Simulation summary

At the r2SCAN level, Cu5 S4 Sc1 (Pm) shows an atomic volume of 16.1 A^3/atom.

At the r2SCAN level, Ca2FeAlPO3 (P4/nmm) shows an atomic volume of 12.8 A^3/atom.

According to r2SCAN, Ca1 Ge2 Pt4 (I4/mcm) (non-spin-polarized) has an atomic volume of 17.9 A^3/atom.

At the r2SCAN level, Ag3 Mg2 (C2/m) shows an atomic volume of 18.0 A^3/atom.

According to r2SCAN+U, titanium difluoride (Fm3̄m) has an atomic volume of 11.5 A^3/atom. Experimentally, it has a volume of 11.42 Å³/atom (diffraction).

According to r2SCAN+rVV10, Rh3 Zn5 (Pnma) has an atomic volume of 13.2 A^3/atom.

According to r2SCAN, Li2CaSiO4 (I-42m) has an atomic volume of 10.2 A^3/atom. In the lab, it shows a volume of 10.33 Å³/atom (diffraction).

According to r2SCAN+rVV10, Mg2 S4 Si1 (I4̄) has an atomic volume of 21.9 A^3/atom.

According to r2SCAN, H5 K1 Mn2 (P321) has an atomic volume of 15.1 A^3/atom.

At the r2SCAN level, MnNi3H4 (Pm-3m) shows an atomic volume of 6.7 A^3/atom.

At the r2SCAN+rVV10 level, Bi2 Br2 Mo1 O5 (Amm2) shows an atomic volume of 19.8 A^3/atom.

At the r2SCAN+U level, M'-LuTaO4 (P2/c) shows an atomic volume of 11.9 A^3/atom. In the lab, LuTaO4 (P2/c) shows a volume of 11.92 Å³/atom (diffraction).

At the r2SCAN+U level, O4 V3 (Cmmm) shows an atomic volume of 10.5 A^3/atom.

According to r2SCAN, Ge1 Ir3 Rh1 Si3 (Pm) (non-spin-polarized) has an atomic volume of 14.3 A^3/atom.

At the r2SCAN level, Sr2Rh9B6 (P6/mmm) shows an atomic volume of 13.8 A^3/atom.

At the r2SCAN+D4 level, Ag5 Bi1 S4 (Cmc2₁) shows an atomic volume of 20.8 A^3/atom.